formula, symmetry, case, lab value, functional, remark, calculated minimum direct band gap [eV]
tetragonal AlBF4, "I-42m, tetragonal", -, -, DD-RSH-CAM, -, 7.105
Ga3BP4, R3m, -2% uniaxial strain along [0001], -, HSE06, -, 1.505
trigonal NaRbPH, "P3m1, trigonal", -, -, WC, -, 1.412
orthorhombic Bi3AuCu2Sr6, "Immm, orthorhombic", on the lattice of Ca6Cu2AuBi3, -, HSE06, -, 0.514
orthorhombic CuLi4NF2, "Immm, orthorhombic", -, -, PBEsol, -, 1.184
tetragonal AlGaSrS4, "P4/nbm, tetragonal", on the lattice of BaGaAlS4, -, HSE06, -, 4.038
orthorhombic magnesium metagermanate, "Cmcm, orthorhombic", on the lattice of MgSiO3, "unstrained MgGeO3 (Pbca): optical gap = 5.68 eV (polycrystal, 295 K, diffuse reflectance)", HSE06, -, 6.189
tetragonal AlIn4P5, "I-4m2, tetragonal", -, "Al0.2In0.8P (P63mc): band gap = 1.8 eV (nanostructure, 300 K, broad cathodoluminescence peak assigned to the shell)", HSE06, -, 1.782
monoclinic Al2NP, "Cm, monoclinic", -1% uniaxial strain along [100], -, TM, -, 0.228
orthorhombic silicon dioxide, "Ibam, orthorhombic", at 6 GPa, "SiO2 (P42/mnm) at ambient pressure: optical gap = 8.75 eV (single crystal, 290 K, optical absorption threshold)", rVV10, doubtful: it relaxed to a cell whose proportions differ from the given one's by over 8%, 5.002
MgIn2Se4, Fd-3m, -, -, evGW0@r²SCAN, -, 2.016
tetragonal Al4AsSb3, "P-4m2, tetragonal", -, -, HSE06, -, 1.525